Calculated properties

Crystal; Space group; Case; Method; Calculated bandgap [eV]; experimental value
TaWRu3Co3; P4mm; -; r2SCAN; 0.00; -
InGaZnO4; R3m; -4.5% strain applied along the [11-20] axis; HSE06; 2.94; unstrained InGaZnO4 (R-3m): band gap = 3.27 eV (powder, optical gap)